Simulation summary

Calculations on Pr₇ScNb₈O₃₂ (C2, monoclinic) with HSE (remark: 4f levels left out) yield a theoretical bandgap of 5.17 eV.

Calculations on orthorhombic NdNiO₃ with r²SCAN (remark: 4f levels left out) yield a theoretical bandgap of 0.00 eV. In experiments on NdNiO3 (insulating perovskite, P21/c), the band gap is 0.2 eV (optical measurement).

With r²SCAN, we obtain for Co₅Al₆ (P3̄m1, trigonal) a theoretical bandgap of 0.00 eV.

Calculations on CsKTe₂ (P6̄2m, hexagonal) with HSE yield a theoretical bandgap of 1.31 eV.

With r²SCAN+U, we obtain for Sc₂V₃O₈ (P1̄, triclinic) a theoretical bandgap of 1.09 eV.

Calculations on Ag₇CuB₂₄O₄₀ (P1, triclinic) with r²SCANh yield a theoretical bandgap of 2.31 eV.

Calculations on BiSc₃S₆ (P2₁/m, monoclinic) (start: r²SCAN) with GW (G₀W₀@r²SCAN) yield a theoretical bandgap of 2.75 eV.

With r²SCANh, we obtain for Mg₁₆Zn₈PoSe₁₅S₈ (P1, triclinic) a theoretical bandgap of 3.42 eV.

With HSE, we obtain for Ba2CuO2Br (R-3m) a theoretical bandgap of 3.83 eV.

With HSE, we obtain for ScInN2 (Pmma) a theoretical bandgap of 1.89 eV.

With DD-r²SCANH with spin-orbit coupling, we obtain for Cu₂MgGeSe₄ (I4̄, tetragonal) a theoretical bandgap of 1.13 eV.

Calculations on AgZn₂Al (R3̄m, rhombohedral) with r²SCAN yield a theoretical bandgap of 0.00 eV.